Cu2GaBS4 (space group I-42m) by HSE → calculated minimum direct band gap 1.91 eV, calculated density 4.24 g/cm³, energy relative to competing phases 44 meV/atom
hexagonal LiF (space group P6₃/mmc, #194) by r²SCAN → calculated minimum direct band gap 10.18 eV [experiment: LiF (Fm-3m): optical gap 12.6 eV (lowest exciton)]
orthorhombic SbF₃ (space group Ama2, #40) by HSE → calculated minimum direct band gap 6.35 eV
hexagonal NaBaP (space group P6₃/mmc, #194) by HSEsol → calculated minimum direct band gap 1.42 eV, calculated density 3.84 g/cm³, energy relative to competing phases 60 meV/atom
tetragonal Cu₂ThO₄ (space group I4₁/a, #88) by r²SCAN → calculated minimum direct band gap 1.21 eV
hexagonal CuVS₂ (space group P6₃mc, #186) by HSE → calculated minimum direct band gap 1.31 eV
tetragonal PaOCl₃ (space group P4₂/mnm, #136) by r2SCAN+rVV10 → calculated minimum direct band gap 2.68 eV
orthorhombic K₂NaTlAs₂ (space group Ibam, #72) by HSEsol → calculated minimum direct band gap 0.89 eV, calculated density 4.30 g/cm³
tetragonal RhNbO₄ (space group I4₁md, #109) by HSE → calculated minimum direct band gap 2.52 eV
triclinic RbLi₃SiO₄ (space group P1̄, #2) by HSE → calculated minimum direct band gap 6.32 eV
orthorhombic Y₂SeS₂ (space group Fddd, #70) by HSE → calculated minimum direct band gap 2.36 eV
tetragonal FrFeF₄ (space group P4/mmm, #123) by r2SCAN+U → calculated minimum direct band gap 3.62 eV